(100) MgNi₅ surface (Cmmm), slab thickness = 10.7 Å; r2SCAN meta-GGA; surface formation energy: 2.10 J/m2
Al₂SiTe (I4̄2d); r2SCAN meta-GGA; formation energy from the elements: -0.20 eV per atom
CoPt₃CuNi₃ (C2); DFT (PBEsol) (remark: doubtful: it relaxed to a cell whose proportions differ from the given one's by over 8%); magnetic moment: 0.57 μ_B/atom
TaPdCu₄ (F4̄3m), neutral vacancy on the Cu sublattice, 24-atom host supercell; MS0; electronic density of states near the Fermi level (within about 0.4 eV): 0.429 states/eV per atom
TiNbGe (P4/nmm); r2SCAN meta-GGA; cell length a: 3.648 Å; c-axis length: 7.367 Å
HgMnO3 (R-3), neutral Hg-on-Mn antisite, 40-atom cell; LDA+U; net spin magnetic moment per cell: 1.025 Bohr magnetons; largest atomic spin magnetic moment: 2.817 Bohr magnetons
(100) Ba₂IrO₃ surface (Immm), slab thickness = 7.7 Å; DFT (PBEsol); work function φ: 3.15 eV
Cs₂NaScH₆ (Fm3̄m); PET-MAD-S 1.6 (machine-learned potential); volume: 18.0 Å³/atom
(112̄0) HgSbP surface (P3m1), slab thickness = 9.6 Å; HSE06 hybrid DFT; calculated electronic band gap: 0.28 eV
IrPdCuGa (F4̄3m); r2SCAN meta-GGA; electronic density of states near the Fermi level (within about 0.2 eV): 0.338 states/eV per atom; mean Fermi speed: 5.890 10⁵ m/s
La2CuO4 (Cmce), Sn substituting for Cu, 1 in 4; DFT-LDA; electronic density of states near the Fermi level (within about 0.4 eV): 0.088 states/eV per atom
LaFeCoB₂ (I4̄m2); TM; electronic density of states near the Fermi level (within about 0.2 eV): 0.412 states/eV per atom
(010) ordered In₀.₅Ga₀.₅N surface (Pmc2₁), slab thickness = 11.6 Å; HSE06 hybrid DFT; mean nearest-neighbour distance: 1.980 Å; geometric slab thickness excluding atomic radii: 9.318 Å; separation of the closest pair of atoms: 1.928 Å
Mn6BGe2 (P-62m); PBEsol+DMFT; maximum dynamically screened moment of a d shell in the paramagnetic state: 2.878 Bohr magnetons; largest instantaneous d-shell magnetic moment: 3.201 Bohr magnetons
U2Co2In (P4/mbm); r2SCAN meta-GGA; cell length a: 7.386 Å; c-axis length: 3.251 Å [measured: a = 7.361 Å (X-ray diffraction)]
Ti₃Se₅ (P1̄); DFT (PBEsol); electronic density of states near the Fermi level (within about 0.4 eV): 0.568 states/eV per atom
B₇P₂As₃Sb₂ (R3m); DD-r2SCANH; calculated maximum gap around the Fermi energy: 1.079 eV; calculated E_LUMO − E_HOMO: 1.079 eV
Pd₃PtZnCd (I4/mmm); r2SCAN meta-GGA; mass density: 12.52 g/cm3; mean nearest-neighbour distance: 2.717 Å; cell length a: 4.073 Å; c-axis length: 22.13 Å; mean interatomic distance between zinc and its 12 nearest neighbouring atoms: 2.777 Å; mean interatomic distance between cadmium and its 12 nearest neighbouring atoms: 2.777 Å
BaBiO₃ (P1̄); HSE06 hybrid DFT; electronic density of states near the Fermi level (within about 0.4 eV): 0.004 states/eV per atom
CdZnSSe (Pmn21); r2SCAN meta-GGA; volume: 24.0 Å³/atom
Cd4ZnS5 (I-4), As substituting for S (next to 4 Cd), 1 in 15; r2SCAN meta-GGA; net spin magnetic moment per cell: 0.999 Bohr magnetons; largest atomic spin magnetic moment: 0.283 Bohr magnetons
IrCo (P3̄m1); DFT-LDA; magnetic moment: 0.77 μ_B/atom
HfTi2N (Cmmm), (100) surface, 6.8 Å film; r2SCAN+SOC; work function φ: 4.16 eV
Ca₂MgCu₄ (I4/mcm), Cd incorporated on the Mg sublattice, substituted fraction x = 1/4; r2SCAN meta-GGA; cell length a: 7.505 Å; c-axis length: 10.14 Å; average nearest-neighbor distance at the 8-coordinate dopant site: 2.909 Å; change in cell volume per atom: -0.356 %
(112̄0) Sc₄C₂F surface (R3̄m), slab thickness = 4.9 Å; r2SCAN meta-GGA; work function φ: 2.99 eV
ordered Hf₀.₅Ti₀.₅Se₁.₅Te₀.₅ (P2₁/m), neutral antisite Te on the Hf sublattice, 24-atom host supercell; HSE06+D3(BJ); electronic density of states near the Fermi level (within about 0.4 eV): 0.192 states/eV per atom
ordered Hf₀.₅Zr₀.₅S₁.₅Te₀.₅ (P3̄m1), Br incorporated on the S sublattice (site 3 of 3), substituted fraction x = 1/18; MS0 (remark: doubtful: it includes the strain energy of another functional's geometry); substitution energy E_sub: 0.44 eV
(010) VMo₄ surface (C2/m), slab thickness = 8.7 Å; rev-vdW-DF2 (remark: doubtful: it includes the strain energy of another functional's geometry); surface formation energy: 3.19 J/m2
Mg₂Y₆C (C2/m); DFT (PBEsol); formation energy from the elements: -0.15 eV per atom
TaNb₂WS₈ (R3m), neutral antisite Ta on the Nb sublattice (site 2 of 2), pure-element reservoirs, 36-atom supercell; SCAN+rVV10 (remark: doubtful: it includes the strain energy of another functional's geometry); formation enthalpy: 0.13 eV
TaIrCu₃Ni (R3m); SevenNet-l3i5 (machine-learned potential); volume: 12.7 Å³/atom
Pd5Zn (P-62m), (10-10) surface, 4.1 Å film; DFT-LDA; work function φ: 4.75 eV